Computed values

Rb$_{2}$CdZn$_{2}$GeTe$_{6}$ (space group P2$_{1}$2$_{1}$2$_{1}$, #19)
functional: HSE06
computed bandgap energy: 0.6 eV

YB$_{2}$C$_{2}$ (space group Pbam, #55)
functional: r2SCAN
computed bandgap energy: 0.0 eV
experiment: YB2C2 (P4/mbm): band gap 0 eV (a metal, no gap)

Ga$_{4}$SbAs$_{3}$ (space group P$\bar{4}$3m, #215)
functional: HSE06
computed bandgap energy: 0.8 eV
experiment: GaAs0.75Sb0.25 (alloy, F-43m): band gap 1.08 eV (film, 300 K, photoemission)

GeSi4As4 (space group I-4)
functional: r²SCANh
computed bandgap energy: 1.3 eV